Computed values

crystal & space group & case & theory & remark & mean atomic volume [A^3/atom] & measured \\
\hline
yttrium fluoroselenide & P4/nmm & - & GGA-PBEsol & - & 17.2 & YSeF (Pnma): volume = 21.28 Å³/atom (diffraction) \\
W₂RuNi & Pmm2 & uniaxially strained by +2% along [001] & r²SCAN-L & - & 14.3 & - \\
Rb2AsOF5 & I4mm & - & AM05 & - & 18.4 & - \\
aluminum & Pm3̄n & - & mBEEF & - & 16.5 & Al (Fm-3m): volume = 16.60 Å³/atom (diffraction) \\
PdSe2 & Pbca & - & GGA-PBEsol & - & 19.4 & volume = 21.20 Å³/atom (diffraction) \\
Ca₆SeTe₂S₃ & C2 & - & PET-OMAD-S (machine-learned potential) & - & 25.7 & - \\
CoCu₂In₂ & P3m1 & P = 8 GPa & HSE & doubtful & 15.8 & - \\
ordered Mg₀.₅Zn₀.₅Se & P4̄m2 & - & r²SCAN & - & 24.4 & - \\
InGa2AlAs4 & P-4m2 & - & r²SCAN & - & 24.2 & - \\
AgAlIn₂ & Amm2 & - & GGA-PBEsol & - & 21.4 & - \\
Y₂AsN & P4/mmm & P = 10 GPa & WC & - & 17.9 & - \\
TiRuSi & P-62m & - & r²SCAN & - & 14.2 & TiRuSi (Ima2): volume = 14.16 Å³/atom (diffraction) \\